First-principles data

PET-MAD-S 1.6 (machine-learned potential) gives NaSrSb (No. 189) (remark: without LO-TO splitting) an ω_max(Γ) of 199 cm-1.
DFT (PBEsol) gives Mg₂HgSSe₂ (No. 119) (remark: without LO-TO splitting) an ω_max(Γ) of 318 cm-1.
rSCAN gives Al2AsSb (P-4m2) (+1% biaxial strain in the (001) plane) (remark: without LO-TO splitting) an ω_max(Γ) of 358 cm-1.
PET-OMat-S (machine-learned potential) gives alpha-Sn (Fd-3m) (at 6 GPa) (remark: without LO-TO splitting) an ω_max(Γ) of 209 cm-1. In the lab, Sn (diamond cubic (alpha-Sn), Fd-3m) shows a highest zone-centre phonon of 198 cm⁻¹ (film, 300 K, Raman spectroscopy).
PET-OMAD-S (machine-learned potential) predicts that Be (No. 194) (1.5 GPa) (remark: without LO-TO splitting) has an ω_max(Γ) of 716 cm-1.
DFT (PBEsol) predicts that Hf₂TaC₂N (No. 164) (remark: without LO-TO splitting) has an ω_max(Γ) of 657 cm-1.
Stillinger-Weber (force field) predicts that HgZnS2 (P63mc) (remark: without LO-TO splitting) has an ω_max(Γ) of 450 cm-1.
DFT (PBEsol) predicts that In2BPSb2 (I-4m2) (remark: without LO-TO splitting) has an ω_max(Γ) of 488 cm-1.
PET-OMAD-S (machine-learned potential) gives AgAl₃ (No. 221) (remark: without LO-TO splitting) an ω_max(Γ) of 274 cm-1.
DFT (PBEsol) gives Tl₂SiF₆ (No. 225) (remark: without LO-TO splitting) an ω_max(Γ) of 704 cm-1. Measurements on Tl2SiF6 (Fm-3m) find a highest zone-centre phonon of 690 cm⁻¹ (powder, ATR infrared spectroscopy).
DFT (PBEsol) predicts that Ga₂AlP₂As (No. 156) (remark: without LO-TO splitting) has an ω_max(Γ) of 435 cm-1.
DFT (PBEsol) gives KLaS₂ (No. 166) (1.5 GPa) (remark: without LO-TO splitting) an ω_max(Γ) of 246 cm-1.